Simulation summary

Cr1 Mn4 W1 (space group F-43m), point defect $\mathrm{Mo_{W}}$, 1-in-4 replacement; DFT-PBEsol; substitution energy 0.1 eV
Al1 Ga5 N4 P2 (space group R3), neutral point defect $\mathrm{N_{i}}$, 24-atom supercell; r2SCAN+D3(BJ)-ATM; net spin moment of the cell 1 μB; largest spin moment on one atom 0.374 μB
Ca4 In1 Sb1 (space group P4/mmm), (101) facet, slab thickness = 8.6 Å; MS-PBEl; electron affinity 2.1 eV
Ni5 Pd7 (space group C2/m); SOGGA; magnetic moment 0.5 μB/atom
Mg1 Sb1 Zr1 (space group P4/nmm); hybrid DFT (HSE06) (remark: doubtful: it includes the strain energy of another functional's geometry); formation energy -0.7 eV/atom
Ge5 Si1 Sn6 (space group P3m1), point defect $\mathrm{Sb_{Sn}}$ (site 4 of 6), 1-in-24 replacement; DFT-PBEsol; substitution energy 0.2 eV
Ga5 P4 Sb1 (space group Cm); hybrid DFT (HSE06); lattice constant a 13.11 Å; lattice constant b 3.956 Å; lattice constant c 9.692 Å; density 4.510 g/cm³; mean distance to the nearest neighbour 2.389 Å; β of the conventional cell 119.5 °
Al1 Cu2 Nb1 (space group P4/mmm); BEEF-vdW; density of states within about 0.4 eV of the Fermi level 0.553 states/eV per atom
Nb1 Si1 Y1 (space group P4/nmm), (100) facet, slab thickness = 7.9 Å; DFT (r2SCAN); surface energy 1.8 J/m2
Pt4 Ru5 (space group I4/mmm), (001) facet, slab thickness = 7.6 Å; hybrid DFT (HSE06); work function 5.3 eV
Y4Al2O (space group I4/mmm); MACE-MPA-0 (machine-learned potential); bulk modulus 63 GPa
Hf4 S1 Se7 (space group P3m1), neutral point defect $\mathrm{Vac_{Se}}$ (site 4 of 7), 36-atom supercell; r2SCAN+D3(BJ) (remark: doubtful: the moment doesn't fit the electron count, so bands are partly filled on this k-mesh); net spin moment of the cell 1.554 μB; largest spin moment on one atom 0.300 μB
beta-magnesium molybdate (space group C2/m), point defect $\mathrm{Cd_{Mg}}$ (site 2 of 2), 1-in-8 replacement; DD-RSH-CAM; theoretical widest gap near the Fermi level 7.451 eV; theoretical gap between filled and empty levels 7.451 eV [observed: MgMoO4 (C2/m): optical gap = 4.97 eV (the energy at which the edge's Urbach tails converge, from 100 to 500 K, by optical absorption, on a single crystal)]
Pt3Se4Te2 (space group R3), Br substituting for Te (site 2 of 2), 1 in 8; PET-MAD-S 1.6 (machine-learned potential) (remark: doubtful: it includes the strain energy of another functional's geometry); substitution energy 0.4 eV
Ca1 O4 V2 (space group Cmcm); r2SCAN+rVV10; density of states within about 0.4 eV of the Fermi level 0.402 states/eV per atom; spin polarisation near the Fermi level 98.99 %; largest spin moment on one atom 1.601 μB [observed: Ca1 O4 V2 (low-temperature monoclinic distorted CaFe2O4 type, P21/c): ordered moment = 1.3 μB (single crystal, for V, 4.2 K, zero-field 51V NMR)]
Hf2 Si2 W1 (space group P4/mbm), (100) facet, slab thickness = 13.2 Å; r2SCAN+SOC; work function 4.1 eV